R8 Ge (R-3, #148) by PET-MAD-S 1.6 (machine-learned potential) → volume 20.9 Å³ per atom; vs experiment: Ge (Fd-3m): volume 22.64 Å³/atom (298 K, diffraction)
In2GeSiO7 (Cm, #8), biaxial ε_∥ = +0.8%, (001) plane by PBEsol → longest distance from O to its first shell of neighbours 1.760 Å, strain normal to the (001) plane -0.831 %
zincblende BSb by PBE+D3(BJ) → mean electronic relative permittivity 11.24
SnHgTiTe4 (R3m, #160) by r2SCAN → magnetic moment 0.06 μB per atom